DFT results

## Sn2GeSi9 (P3m1)
rMS-RPBEl results
enthalpy of formation: 0.1 eV atom⁻¹

## PbAt2 (P63mc), -1.2% uniaxial strain along [11-20]
r2SCAN+rVV10 results
remark: without LO-TO splitting
highest optical phonon frequency at Γ: 112 cm^-1

## D022 VNi3 (I4/mmm), [100], [001] shear strain component = +1.12%
PET-OMat-S (machine-learned potential) results
lowest optical phonon frequency at Γ (imaginary shown as negative): 202.8 cm^-1

## Al3BP3As (Pmm2)
HSE06 results
computed band gap: 1.5 eV

## CaBi (P63/mmc), -1.6% biaxial strain in the (0001) plane
r2SCAN+SOC results
volume per atom: 34 Å³ per atom

## Sr2SBr2 (R-3m)
vdW-DF-cx results
direction-averaged hole mass mh (harmonic mean): 0.862 m_e
isotropic shear modulus μ (Hill approximation): 11.13 GPa
Young's modulus (Voigt–Reuss–Hill average): 27.83 GPa
elastic stiffness coefficient c11: 49.41 GPa
elastic stiffness coefficient c12: 12.28 GPa

## Sr4SbBiO (I4mm)
r2SCAN+D3(BJ)-ATM results
remark: without LO-TO splitting
highest optical phonon frequency at Γ: 292 cm^-1

## MnP-type PtSi, -2% [001] uniaxial strain
r2SCAN+SOC results
computed band gap: 0.0 eV
experiment: unstrained PtSi (B31, Pnma): band gap 0 eV (a metal, no gap)

## InGa3Sb2 (P-3m1)
HSE06 results
volume per atom: 24 Å³ per atom

## Ti2Co (I4/mmm), at p = 4 GPa
HISS results
remark: without LO-TO splitting
highest optical phonon frequency at Γ: 359 cm^-1

## CsAuICl (Cm)
PBEsol results
lowest optical phonon frequency at Γ (imaginary shown as negative): 36.24 cm^-1
orientationally averaged electronic relative permittivity εr,∞: 2.497
long-wavelength index of refraction (isotropic average): 1.580

## WPtAu (P4/nmm)
EAM (force field) results
remark: doubtful: it relaxed to a cell whose proportions differ from the given one's by over 8%
elastic stiffness coefficient c44: 52.25 GPa
polycrystalline Poisson's ratio ν (Hill average): 0.431
longitudinal sound velocity vl (polycrystalline): 3.162 km s⁻¹
vt (polycrystal): 1.103 km s⁻¹
Debye temperature derived from elastic moduli: 146.7 K

## IrAg2CuAl4 (P3m1)
HSE06 results
volume per atom: 16 Å³ per atom

## YSc4AlN6 (Pmmm)
LAK results
computed band gap: 0.8 eV

## gamma-GaSe (R3m), +0.8% [11-20] uniaxial strain
BEEF-vdW results
remark: doubtful: the differences between the cells may be largely numerical noise or rounding; without LO-TO splitting
highest optical phonon frequency at Γ: 287 cm^-1
experiment: unstrained GaSe (γ, R3m): highest zone-centre phonon 307.4 cm⁻¹ (single crystal, 298 K, A1 mode, Raman scattering)

## Nb2Pd3 (Immm), +3% [010] uniaxial strain, lateral dimensions fixed
r2SCAN results
density of states N(E) averaged over approximately EF ± 0.2 eV: 0.721 states/eV per atom
energy relative to the unstrained structure: 12.63 meV per atom
applied uniaxial stress (σ > 0 for tension): 8.205 GPa

## KNa4CuO2Se (P4/mmm), +3% uniaxial strain along [001]
PBEsol results
computed band gap: 1.4 eV

## ScCo2Sn (Fm-3m)
LDA results
volume per atom: 14 Å³ per atom
experiment: volume 14.81 Å³/atom (diffraction)

## Hf2WAl3 (R-3m), +1.5% uniaxial strain along [0001]
AM05 results
density of states N(E) averaged over approximately EF ± 0.2 eV: 0.657 states/eV per atom
energy relative to the unstrained structure: 2.746 meV per atom
applied uniaxial stress (σ > 0 for tension): 3.489 GPa

## ordered Si0.125Ge0.875 (I-42m)
r2SCAN results
lowest optical phonon frequency at Γ (imaginary shown as negative): 87.86 cm^-1
lattice thermal conductivity (κxx + κyy + κzz)/3 at room temperature: 45.38 W m-1 K-1
κL (⊥ c, 300 K): 46.02 W m-1 K-1
lattice contribution to the c-axis thermal conductivity at room temperature: 44.10 W m-1 K-1
κl,avg (300 K, no isotope scattering): 51.23 W m-1 K-1

## CaLi2In (Fm-3m), same cell size and shape as CaAu2In
rSCAN results
density of states N(E) averaged over approximately EF ± 0.2 eV: 0.609 states/eV per atom
average Fermi velocity: 4.379 10⁵ m/s

## Fe2As2O7 (C2/m)
PBEsol+SOC results
magnetization M: 0.7 μ_B/atom

## AgGaTe2 (I-42d), -2.25% uniaxial strain along [110], other dimensions held
HSE06 results
average distance from each atom to its closest neighbor: 2.659 Å
minimum first-shell distance around Te: 2.622 Å
distance from Te to its farthest first-shell neighbor: 2.778 Å

## ordered Ti0.8Zr0.2 (I4/m)
PBEsol results
density of states N(E) averaged over approximately EF ± 0.2 eV: 1.457 states/eV per atom
isotropic shear modulus μ (Hill approximation): 36.37 GPa
Young's modulus (Voigt–Reuss–Hill average): 98.18 GPa
elastic stiffness coefficient c11: 150.2 GPa
elastic stiffness coefficient c12: 78.07 GPa
elastic stiffness coefficient c13: 97.75 GPa

## Ba2Pb2As2O (I4/mmm)
HSE06 results
computed band gap: 0.0 eV

## rock-salt TaC (Fm-3m), +0.75% shear strain between [001] and [110]
r2SCAN results
density of states N(E) averaged over approximately EF ± 0.2 eV: 0.301 states/eV per atom
average Fermi velocity: 9.909 10⁵ m/s
directionally averaged bare plasma frequency: 8.469 eV
ρ0λ averaged over transport directions: 6.946 10⁻¹⁶ Ω m²
energy relative to the unstrained structure: 0.384 meV per atom
τ: 1.501 GPa
experiment: unstrained TaC (Fm-3m): plasma energy 7.9 eV (fit to optical phase data)

## InAl3P3Sb (Pmm2), -1.5% biaxial strain in the (001) plane
PBEsol results
energy relative to the unstrained structure: 3.688 meV per atom
average in-plane stress (tensile positive): -1.624 GPa

## SrMgZnGa2 (I-4m2), at p = 3 GPa
r2SCAN results
volume per atom: 21 Å³ per atom

## ScTaO4 (I41/amd)
PET-OMAD-S (machine-learned potential) results
volume per atom: 13 Å³ per atom

## CaAg2S2 (P-3m1), same cell size and shape as SrAg2S2
PBEsol results
average distance from each atom to its closest neighbor: 2.695 Å
average distance from the Ca site to its 6 nearest neighbors: 2.906 Å

## Ag2CdGeSe2Te2 (C2)
r2SCAN results
remark: without LO-TO splitting
highest optical phonon frequency at Γ: 254 cm^-1

## Mg3CuAl3Ge2 (P-62m)
PBEsol results
enthalpy of formation: -0.2 eV atom⁻¹